DFT results

ordered Hg0.5Zn0.5Te (space group #156); r2SCAN (remark: without LO-TO splitting); highest zone-center phonon 181 cm⁻¹
AlYPAs (space group #156); WC; volume 26.6 Å³ per atom
GaLi3 (space group #225), fixed Li3Au cell; r2SCAN+D3(BJ)-ATM; calculated band gap 0.00 eV
Y2Pt3Zn (space group R-3m); HSE06; density of states within about 0.2 eV of the Fermi level 0.375 states/eV per atom
wurtzite GaN (space group P63mc); r2SCAN; lattice constant a 3.189 Å; lattice constant c 5.194 Å; density 6.080 g/cm³; mean distance to the nearest neighbour 1.949 Å; shortest distance from N to its first shell of neighbours 1.949 Å; longest distance from N to its first shell of neighbours 1.956 Å; vs experimental value: a = 3.189, c = 5.186 Å (hexagonal), density = 6.108 g/cm³ (hexagonal)
ZnBa2F6 (space group #164), uniaxial strain ε = -0.75% along [0001]; PBEsol; volume 14.2 Å³ per atom
WInN3 (space group #11); PBEsol; volume 15.2 Å³ per atom
GaAgSTe (space group #9); BEEF-vdW; volume 27.2 Å³ per atom
Ga2Al4N5P (space group P3m1); HSEsol+SOC; density of states within about 0.4 eV of the Fermi level 0.033 states/eV per atom
NaO3 (space group #4), uniaxial strain ε = +1% along [001]; HSE06 (remark: doubtful: it relaxed to a cell whose proportions differ from the given one's by over 8%); volume 13.6 Å³ per atom; vs experimental value: unstrained NaO3 (Imm2): volume = 13.33 Å³/atom (diffraction)
SrV2O6 (space group C2/m), on the lattice of BaV2O6; PBEsol (remark: without LO-TO splitting); highest zone-center phonon 966 cm⁻¹
Al5Ni2IrRu2 (space group #99); PET-OMat-S (machine-learned potential); lowest optical phonon at the zone centre (negative if imaginary) 73.95 cm⁻¹